Computed values

- KBi2TaO6 in #99: MACE-MPA-0 (machine-learned potential) (remark: without LO-TO splitting) top optical phonon 638 cm⁻¹
- 6R-calcium disilicide: revPBE calculated band gap 0.00 eV [measured: band gap = 0 eV (6-layer polytype, metallic, no gap)]
- Si6GeSn5 in #8: GGA-PBEsol volume 27.6 Å³ per atom
- Ba2ZrTiO6 in #99, (001) biaxial strain, ε = -1%: PET-OMAD-S (machine-learned potential) volume 13.6 Å³ per atom
- Y2InN3 in P-3m1: HSE06+D3(BJ)-ATM calculated smallest direct gap 3.055 eV
- CdZnGa4O8 in #216, ε_biax = -3.6% in the (110) plane, all other strains zero: SevenNet-l3i5 (machine-learned potential) energy relative to the unstrained cell 37.43 meV/atom, mean in-plane stress, positive in tension -15.78 GPa
- TlPbI3 (thallium lead iodide) in #63: GGA-PBEsol lattice constant a 4.570 Å, lattice constant b 14.87 Å, lattice constant c 11.66 Å, density 6.638 g/cm³, mean distance to the nearest neighbour 3.233 Å [measured: a = 4.622, b = 14.871, c = 11.814 Å (295 K, powder X-ray diffraction, on the paper's own axes), density = 6.6 g/cm³ (measured density)]
- PtNiTe2 in #164, -0.75% uniaxial strain parallel to [1-100]: GGA-PBE volume 20.3 Å³ per atom
- Mo3C in #62: r²SCAN volume 12.8 Å³ per atom
- PdNi in #166: GGA-PBE net moment 0.53 μB per atom
- W3MoO12 in Cm, at 10 GPa: HSE06@PBE calculated smallest direct gap 2.701 eV
- B31 nickel monosilicide, (001) biaxial strain, ε = -2.4%: GGA-PBEsol calculated band gap 0.00 eV [measured: unstrained NiSi (Pnma): band gap = 0 eV (metallic, no gap)]